{"formula": "RuNbCN", "sg": "Amm2", "xc": "r2SCAN meta-GGA", "formation energy from the elements [eV atom⁻¹]": -0.20}
{"formula": "AgCu3", "sg": "Cmmm", "xc": "HSE06 hybrid DFT", "calculated bandgap [eV]": 0.00}
{"formula": "KAuC2", "sg": "#131", "case": "-2.4% (001) biaxial strain", "xc": "PET-OMat-S (machine-learned potential)", "E_strained − E_unstrained [meV/atom]": 19.53, "half-trace of the in-plane stress tensor (compression negative) [GPa]": -5.223}
{"formula": "NbBSe", "sg": "#166", "xc": "HSE06+D3(BJ)", "bulk modulus [GPa]": 102}
{"formula": "In5GaS8", "sg": "#82", "case": "under uniaxial strain of -1% in the [110] direction", "xc": "PET-OMAD-S (machine-learned potential)", "lowest ω_opt(Γ) (< 0 if imaginary) [cm-1]": 31.40}
{"formula": "TiZnAl2", "sg": "#139", "xc": "r2SCAN meta-GGA", "formation energy from the elements [eV atom⁻¹]": -0.27, "experiment": "TiZnAl2 (alloy, Pm-3m): formation enthalpy = -140 kJ/mol (300 K, direct drop calorimetry)"}
{"formula": "Ba2InPO6", "sg": "#225", "case": "+1.5% (001) biaxial strain", "xc": "PET-OMat-S (machine-learned potential)", "remark": "without LO-TO splitting", "highest phonon wavenumber at q = 0 (without LO–TO splitting) [cm-1]": 671}
{"formula": "LaBiO2S", "sg": "#11", "xc": "DFT-LDA", "remark": "doubtful", "reciprocal of the direction-averaged inverse hole effective mass [m0]": 1.143}
{"formula": "SrEuIr4Ge4", "sg": "#65", "xc": "LDA+U", "N(E) within ~0.2 eV of EF [states/eV per atom]": 0.296, "spin polarization ratio near the Fermi energy [%]": 7.70, "largest on-site spin moment [μ_B]": 6.715}
{"formula": "V4SiC2S", "sg": "P-6m2", "case": "on the lattice of Ti4SiC2S", "xc": "r2SCAN meta-GGA", "average nearest-neighbor distance ⟨dNN⟩ [Å]": 2.230, "mean bond length between the V site and its 3 nearest neighbours [Å]": 2.092}
{"formula": "TlGaCl3F3", "sg": "#1", "xc": "TM", "volume [Å³ per atom]": 18.2}
{"formula": "InGa2BAs4", "sg": "#160", "case": "-0.8% (0001) biaxial strain", "xc": "DFT-LDA", "N(E) within ~0.2 eV of EF [states/eV per atom]": 0.035}
{"formula": "Y2C electride", "sg": "R-3m", "case": "-0.8% biaxial strain in the (0001) plane", "xc": "HSE12s", "volume [Å³ per atom]": 22.8, "experiment": "unstrained Y2C (R-3m): volume = 22.71 Å³/atom (diffraction)"}
{"formula": "CaMn2As2", "sg": "P-3m1", "case": "+3% biaxial strain in the (0001) plane", "xc": "r2SCAN+SOC", "remark": "not the ground state", "net magnetic moment μ [μB per atom]": 1.98}
{"formula": "CdAlSbS", "sg": "R3m", "xc": "MACE-MPA-0+D3(BJ) (machine-learned potential)", "lowest ω_opt(Γ) (< 0 if imaginary) [cm-1]": 42.54}
{"formula": "Cs2RbAsF6", "sg": "#225", "xc": "PET-MAD-S 1.6 (machine-learned potential)", "volume [Å³ per atom]": 20.9}